Co2Pt7 in Fmmm, #69 by hybrid DFT (HSE06) => volume 14.7 A^3/atom
TlAuSe in Cmcm, #63 by DFT (LDA) (remark: doubtful: the gap is so narrow that the bands may be inverted) => me* 0.20 m_e
cubic Laves phase ScNi2 by DFT (r2SCAN) => average DOS within approximately ±0.2 eV of the Fermi level 0.685 states/eV per atom, VRH shear modulus G 67.88 GPa, VRH-averaged elastic modulus E 177.8 GPa, elastic tensor component C11 222.1 GPa, elastic tensor component C12 122.8 GPa, elastic tensor component C44 83.74 GPa
Hf2PdSi2 in P4/mbm by BEEF-vdW => volume 16.7 A^3/atom
GaAl4N2As3 in I-4m2, at 3 GPa by DFT (r2SCAN) => volume 16.4 A^3/atom
ferrous oxide in I4/mmm, #139, in the unit cell of FeN by DFT (LDA) => average DOS within approximately ±0.4 eV of the Fermi level 1.570 states/eV per atom, maximum local spin moment 2.541 μB [experimental value: FeO (Fm-3m): ordered moment = 4.03 μB (for Fe, for the composition Fe₀.₉₉O, at 8 K, by neutron diffraction, on a powder)]
Mg2ZnHgSe4 in Cm, #8, -2% strain applied along the [100] axis by hybrid DFT (HSE06) => computed Eg^dir 2.045 eV, energy relative to the unstrained structure 2.190 meV per atom, longitudinal stress in uniaxial tension (+) or compression (−) -1.313 GPa
Hf2TiCrN4 in Pmm2, #25, -0.8% biaxial strain parallel to (100) by SevenNet-l3i5 (machine-learned potential) => energy relative to the unstrained structure 1.575 meV per atom, mean in-plane stress (negative in compression) -2.987 GPa